Calculated properties

[PET-OMat-S (machine-learned potential)] TiAgCu2 (Fm-3m): modulus of rigidity (Hill average) = 38.91 GPa, VRH Young's modulus = 106.1 GPa, C11 = 144.9 GPa, C12 = 120.9 GPa, C44 = 80.66 GPa, Poisson's ratio νH in the Hill approximation = 0.363
[MACE-MPA-0 (machine-learned potential)] Ti3CN2 (Immm): modulus of rigidity (Hill average) = 206.0 GPa, VRH Young's modulus = 498.1 GPa, Poisson's ratio νH in the Hill approximation = 0.209, polycrystalline longitudinal elastic wave velocity vl = 10.32 km s⁻¹, vt (polycrystal) = 6.263 km s⁻¹, elastic Debye temperature θD = 966.9 K
[PET-OMat-S (machine-learned potential)] VPdNi (Imm2): modulus of rigidity (Hill average) = 69.19 GPa, VRH Young's modulus = 185.1 GPa, Poisson's ratio νH in the Hill approximation = 0.338, polycrystalline longitudinal elastic wave velocity vl = 5.536 km s⁻¹, vt (polycrystal) = 2.741 km s⁻¹, elastic Debye temperature θD = 389.7 K
[PBE] ZrAl2 (zirconium dialuminide) (Fd-3m) (remark: doubtful: differences from other cells or methods may come from unequal k-meshes, smearings or other settings): modulus of rigidity (Hill average) = 91.63 GPa, VRH Young's modulus = 216.8 GPa, C11 = 242.7 GPa, C12 = 49.50 GPa, C44 = 88.47 GPa, Poisson's ratio νH in the Hill approximation = 0.183
[PET-OMat-S (machine-learned potential)] NbPdSi2 (Pmma): modulus of rigidity (Hill average) = 55.54 GPa, VRH Young's modulus = 146.3 GPa, Poisson's ratio νH in the Hill approximation = 0.317, polycrystalline longitudinal elastic wave velocity vl = 5.473 km s⁻¹, vt (polycrystal) = 2.830 km s⁻¹, elastic Debye temperature θD = 380.0 K
[MACE-MPA-0 (machine-learned potential)] NdTiO2S (P4/mmm): modulus of rigidity (Hill average) = 46.09 GPa, VRH Young's modulus = 125.0 GPa, C11 = 237.7 GPa, C12 = 151.8 GPa, C13 = 79.65 GPa, C33 = 218.5 GPa
[PET-OMAD-S (machine-learned potential)] CsCl-type LiHg: modulus of rigidity (Hill average) = 16.73 GPa, VRH Young's modulus = 43.75 GPa, C11 = 45.54 GPa, C12 = 33.96 GPa, C44 = 32.84 GPa, Poisson's ratio νH in the Hill approximation = 0.307
[SevenNet-l3i5 (machine-learned potential)] ordered AlSe0.25S0.75 (Pm) (remark: doubtful: it relaxed to a cell whose proportions differ from the given one's by over 8%): modulus of rigidity (Hill average) = 21.70 GPa, VRH Young's modulus = 54.68 GPa, Poisson's ratio νH in the Hill approximation = 0.260, polycrystalline longitudinal elastic wave velocity vl = 5.250 km s⁻¹, vt (polycrystal) = 2.990 km s⁻¹, elastic Debye temperature θD = 342.0 K
[MACE-MPA-0 (machine-learned potential)] ordered Hf0.5Zr0.5N (P-3m1): modulus of rigidity (Hill average) = 127.1 GPa, VRH Young's modulus = 324.8 GPa, C11 = 462.5 GPa, C12 = 138.1 GPa, C13 = 140.4 GPa, C33 = 427.0 GPa
[PET-OMat-S (machine-learned potential)] In3PSb2 (Imm2): modulus of rigidity (Hill average) = 22.13 GPa, VRH Young's modulus = 56.76 GPa, Poisson's ratio νH in the Hill approximation = 0.282, hardness (Vickers, empirical estimate) = 3.342 GPa, polycrystalline longitudinal elastic wave velocity vl = 3.741 km s⁻¹, vt (polycrystal) = 2.060 km s⁻¹
[PET-OMat-S (machine-learned potential)] Ta4CrC5 (R-3m): modulus of rigidity (Hill average) = 173.4 GPa, VRH Young's modulus = 430.6 GPa, C11 = 515.4 GPa, C12 = 165.4 GPa, C13 = 180.0 GPa, C33 = 428.4 GPa
[Stillinger-Weber (force field)] wurtzite cadmium sulphide (P63mc): modulus of rigidity (Hill average) = 41.72 GPa, VRH Young's modulus = 101.9 GPa, C11 = 118.8 GPa, C12 = 34.38 GPa, C13 = 30.01 GPa, C33 = 123.2 GPa; vs expt.: shear modulus = 15 GPa (hexagonal, polycrystal, 293 K), Young's modulus = 42 GPa, C11 = 81.6 GPa (hexagonal, single crystal), C12 = 58.1 GPa (hexagonal, single crystal), C13 = 51 GPa, C33 = 93.8 GPa